PBEsol gives the MnTiAsSb(11-20) surface (P3m1) (film thickness 5.6 Å) a computed band gap of 0.0 eV.
PET-OMat-S (machine-learned potential) gives neutral antisite Si on the Ge sublattice (next to 1 Ge and 3 Si) in Ge3Si5 (Cmm2) (in the germanium-rich limit, using a cell of 32 atoms) a formation energy of -0.1 eV.
PBEsol predicts that the WMo3C4(100) surface (Imm2) (film thickness 4.3 Å) has a DOS near E_F (about ±0.2 eV) of 0.693 states/eV per atom.
PBE predicts that the (10-10) surface of MgAl (R-3m) (6.1 Å film) (remark: doubtful) has a DOS near E_F (about ±0.2 eV) of 0.548 states/eV per atom.
PBEsol predicts that vanadium replacing Ta in TaNb3C4 (Pmm2) (1 out of 4) has a DOS near E_F (about ±0.4 eV) of 0.247 states/eV per atom.
PBEsol gives a neutral missing Si atom in GeSiO4 (P-421m) (relative to the pure elements, supercell of 24 atoms) a formation energy of 14.4 eV.
PBE predicts that a 2D sheet of Pt3S3TeSe2 (remark: doubtful) has a CBM depth below vacuum of 3.9 eV.
PBE+rVV10L gives the (110) surface of NbW2CrP2 (P4mm) (6.8 Å film) (remark: doubtful: it includes the strain energy of another functional's geometry) a surface energy γ of 2.0 J m⁻².
PBEsol gives Zn replacing Al in NiAl2 (P-3m1) (1 out of 18) a unit cell dimension a of 2.774 angstrom, a c of 6.060 angstrom, an average distance from the dopant site to its 3 nearest neighbors of 2.520 angstrom and a volume change per atom of -0.386 %.
HSE06@PBE gives the SnGeO4(001) surface (I41/a) (film thickness 10.9 Å) a computed band gap of 2.6 eV.
PBEsol predicts that the CsFe2SiAs(100) surface (I4mm) (film thickness 7.3 Å) has a DOS near E_F (about ±0.2 eV) of 0.844 states/eV per atom, a spin polarisation in the vicinity of the Fermi level of -42.75 % and a largest atomic spin magnetic moment of 2.228 μ_B.
PET-MAD-S 1.6 (machine-learned potential) gives Nb3VC2N2 (P-6m2) a compression modulus of 221 GPa.
LDA predicts that C replacing N (next to 4 In, 1 Sc and 1 Y) in Y2ScInN4 (P4mm) (1 out of 16) (remark: doubtful) has a cell spin magnetic moment of 0.480 μ_B and a largest atomic spin magnetic moment of 0.079 μ_B.
PBEsol gives the PdNi(10-10) surface (R-3m) (film thickness 6.1 Å) a DOS near E_F (about ±0.2 eV) of 1.621 states/eV per atom, a spin polarisation in the vicinity of the Fermi level of -72.36 % and a largest atomic spin magnetic moment of 0.860 μ_B.
mBJ gives a neutral Pb-on-Sn antisite in PbSnO3 (R3c) (30-atom cell) a computed largest energy gap near the Fermi level of 1.827 eV and a computed ε(lowest unoccupied) − ε(highest occupied) of 1.827 eV. As measured, undoped PbSnO3 (Fd-3m) has a band gap of 2.8 eV (powder, UV-vis diffuse reflectance).
PBEsol predicts that the CoFe(11-20) surface (R-3m) (film thickness 7.4 Å) has an average nearest-neighbor distance of 2.390 angstrom, a z_max − z_min of the slab's atomic positions of 6.221 angstrom and a minimum nearest-neighbour distance of 2.335 angstrom.
PBE+D3(BJ) predicts that Cu2AlN2I (I-4m2) has a DOS near E_F (about ±0.2 eV) of 0.256 states/eV per atom.
PET-OMat-S (machine-learned potential) predicts that the bismuth arsenide(11-20) surface (R3m) (film thickness 4.2 Å) has a surface energy γ of 0.2 J m⁻².
PBE0@PBE predicts that a sheet of MgCdCl4 (P2/c) (2 layers) has a CBM depth below vacuum of 3.0 eV.
r²SCAN+rVV10 predicts that a 2D sheet of GaNbS2Se2 (Pm) (1L nanosheet) (remark: doubtful: it includes the strain energy of another functional's geometry) has a formation energy of -0.7 eV/atom.
PBEsol gives the MgZnO2(11-20) surface (R-3m) (film thickness 7.5 Å) a CBM depth below vacuum of 3.8 eV.
HSE06@PBE predicts that the Pb2SeTe(001) surface (P-1) (film thickness 7.3 Å) has a computed direct gap E_g,dir of 0.758 eV. In experiments on bulk PbSe0.5Te0.5 (alloy, Fm-3m), the band gap is 0.3 eV (300 K, optical gap).
PBE gives the PtNiGeSi(010) surface (Pmc21) (film thickness 5.9 Å) a DOS near E_F (about ±0.2 eV) of 0.626 states/eV per atom.
PBEsol predicts that a neutral O vacancy (next to 1 Mg and 3 Zn) in MgZn3O4 (Pmm2) (under -1% of biaxial strain in the (001) plane, 32-atom cell, from the pure elements) has a formation energy of 4.2 eV.